Br₄KLiPd [Pmmm] by PET-MAD-S 1.6 (machine-learned potential) (remark: without LO-TO splitting) -> highest zone-center phonon frequency 255 cm⁻¹
N₂NbTa [P321], [11̄00] axis strained uniaxially by +1.5% by r2SCAN -> density of states within about 0.4 eV of the Fermi level 0.105 states/eV per atom
Al₂BaO₆Sn [P4/mmm] by SCAN -> calculated band gap 0.00 eV
Br₄CaZn, isolated sheet by PBEsol -> mean distance to the nearest neighbour 2.667 Å, height between the outermost atoms 3.114 Å, lattice constant a 3.922 Å, lattice constant b 6.903 Å, mean distance from the Ca site to its 6 nearest neighbours 2.852 Å
bcc elemental iron [Im3̄m] by optB86b-vdW -> elastic Debye temperature 505.6 K [measured: Debye temperature 453 K (calorimetric, fit to whole heat capacity curve)]
spinel dicobalt silicate, (001) plane strained biaxially by +0.5% by PBE -> volume 9.7 Å³ per atom [measured: unstrained Co2SiO4 (Pnma): volume 10.62 Å³/atom (diffraction)]
LaH₂ (lanthanum dihydride) [P4₂/mnm] by PBE+D4 -> calculated band gap 0.00 eV [measured: LaH2 (Fm-3m): band gap 0 eV (metallic, no gap)]
Rh (elemental rhodium) [P6₃/mmc] by PBE -> density of states within about 0.2 eV of the Fermi level 1.568 states/eV per atom, mean Fermi velocity 3.953 10⁵ m/s
Ag₅In [Pmm2] by LDA -> volume 17.0 Å³ per atom
HfNbO₄ [P4̄m2], [110] axis strained uniaxially by -2.4% by SevenNet-l3i5 (machine-learned potential) -> volume 11.2 Å³ per atom
rock salt hafnium(IV) carbide [Fm3̄m] by r2SCAN -> formation energy -1.18 eV per atom [measured: formation enthalpy -55 kcal/mol, or -1.19 eV/atom (cubic face-centered)]
SrCaHfZrO6 [F-43m], at 3 GPa by r2SCAN (remark: doubtful) -> hole mass (harmonic mean over directions) 1.254 m_e
AlGaIn₃Sb₅ [Cm] by PET-OMat-S+D3(BJ) (machine-learned potential) -> lowest optical phonon at the zone centre (negative if imaginary) 33.86 cm⁻¹
RhSn [P213], -1% uniaxial strain along [110] by PBEsol (remark: doubtful: the pseudopotential, basis or grid may have caused an error) -> volume 17.8 Å³ per atom [measured: unstrained RhSn (P213): volume 16.90 Å³/atom (diffraction)]
AlGa₃N₃P [P3m1] by PET-MAD-S 1.6 (machine-learned potential) -> elastic constant C44 67.50 GPa
InN₄Sc₂Y [P4mm] by PET-MAD-S 1.6 (machine-learned potential) -> volume 12.6 Å³ per atom
HfO₉Sr₃Ti₂ [P4/mmm] by HSE06 -> calculated smallest direct gap 3.631 eV
corundum-type diindium trioxide by PBE+D3 -> volume 13.3 Å³ per atom [measured: volume 12.61 Å³/atom (diffraction)]
stishovite (silicon(IV) oxide) [P4₂/mnm] by rigid-ion Morse (force field) -> elastic constant C44 129.3 GPa, Poisson's ratio (Hill average) 0.291, longitudinal speed of sound in a polycrystal 11.09 km/s, transverse speed of sound in a polycrystal 6.025 km/s, elastic Debye temperature 986.3 K [measured: C44 252 GPa (stishovite (rutile structure), 298 K), Poisson's ratio 0.217 (single crystal, Hill average of measured single-crystal constants), longitudinal speed of sound 11.7 km/s (stishovite, 298 K, isotropic average from elastic moduli), transverse speed of sound 7.36 km/s (stishovite, 298 K, isotropic average from elastic moduli), Debye temperature 1152 K (stishovite, 298 K)]
Al₆GaP₇ [R3m], [11̄00] axis strained uniaxially by +3% by MACE-MPA-0+D3(BJ) (machine-learned potential) -> energy relative to the unstrained cell 6.721 meV/atom, uniaxial stress, positive in tension 3.637 GPa
C₅Hf₂Si₃ [P3m1], (112̄0) plane strained biaxially by +3% by PBEsol -> lowest optical phonon at the zone centre (negative if imaginary) 11.33 cm⁻¹
Al₃Cu [C2/m], [100] axis strained uniaxially by -1.2% by r2SCAN -> density of states within about 0.2 eV of the Fermi level 0.326 states/eV per atom
BaSrHgBi2 [P3m1] by PBEsol -> volume 36.4 Å³ per atom
CaMn₂O₆Sr₃ [Cm] by PBE+U -> lattice constant a 13.30 Å, lattice constant b 3.978 Å, lattice constant c 7.051 Å, β of the conventional cell 105.4 °